{"compound": "HfNbSn", "space_group": "I4/mmm", "method": "r2SCAN+SOC", "electronic density of states near the Fermi level (within about 0.2 eV) [states/eV per atom]": 0.457}
{"compound": "intermetallic FeCo5Ni2", "space_group": "I4/mmm", "method": "HSE", "electronic density of states near the Fermi level (within about 0.2 eV) [states/eV per atom]": 0.303, "degree of spin polarisation around E_F [%]": -33.33, "highest spin magnetic moment among all atomic sites [Bohr magnetons]": 3.244}
{"compound": "Fe3Pt2Ni", "space_group": "C2/m", "system": "(100) surface, 12.8 Å film", "method": "HSE", "electronic density of states near the Fermi level (within about 0.2 eV) [states/eV per atom]": 0.357, "degree of spin polarisation around E_F [%]": -32.62, "highest spin magnetic moment among all atomic sites [Bohr magnetons]": 3.506}
{"compound": "TiVGe", "space_group": "P4/nmm", "system": "(001) surface, 7.0 Å film", "method": "MVS", "electronic density of states near the Fermi level (within about 0.2 eV) [states/eV per atom]": 0.883, "degree of spin polarisation around E_F [%]": 55.75, "highest spin magnetic moment among all atomic sites [Bohr magnetons]": 0.772}
{"compound": "intermetallic Au5Cu", "system": "(010) surface slab, film thickness ca. 8 Å, Miller–Bravais indices {11-20} in the hexagonal parent, Pd substitution at the outermost Au positions", "method": "vdW-DF-cx", "electronic density of states near the Fermi level (within about 0.2 eV) [states/eV per atom]": 0.416}
{"compound": "intermetallic Pd2AgSn4", "space_group": "R-3m", "method": "HSE", "remark": "doubtful", "electronic density of states near the Fermi level (within about 0.2 eV) [states/eV per atom]": 0.321}
{"compound": "hafnium chromium nitride HfCrN", "space_group": "P4/nmm", "method": "HSE", "electronic density of states near the Fermi level (within about 0.2 eV) [states/eV per atom]": 0.386}
{"compound": "FePd8", "space_group": "I4/mmm", "method": "r2SCAN+rVV10", "electronic density of states near the Fermi level (within about 0.2 eV) [states/eV per atom]": 0.784, "degree of spin polarisation around E_F [%]": -49.63, "highest spin magnetic moment among all atomic sites [Bohr magnetons]": 3.618}
{"compound": "intermetallic Pd7In3", "space_group": "C2/m", "method": "r2SCAN+SOC", "electronic density of states near the Fermi level (within about 0.2 eV) [states/eV per atom]": 0.279}
{"compound": "cerium iridium germanide CeIrGe3", "space_group": "I4mm", "method": "v2-sregTM", "electronic density of states near the Fermi level (within about 0.2 eV) [states/eV per atom]": 0.531, "degree of spin polarisation around E_F [%]": 41.55, "highest spin magnetic moment among all atomic sites [Bohr magnetons]": 0.863, "measured": "ordered moment 0.62 μB (for Ce, 1.5 K, powder neutron diffraction)"}
{"compound": "CoNi2Cu5", "space_group": "R3m", "system": "(11-20) surface, 5.0 Å film", "method": "r2SCAN+rVV10", "electronic density of states near the Fermi level (within about 0.2 eV) [states/eV per atom]": 0.592, "degree of spin polarisation around E_F [%]": -31.97, "highest spin magnetic moment among all atomic sites [Bohr magnetons]": 2.103}
{"compound": "magnesium zirconium antimonide MgZrSb", "system": "(001) surface slab, thickness t ≈ 7 Å (ordered-cell indices), Y substitution at the outermost Mg sites", "method": "WC", "electronic density of states near the Fermi level (within about 0.2 eV) [states/eV per atom]": 1.002}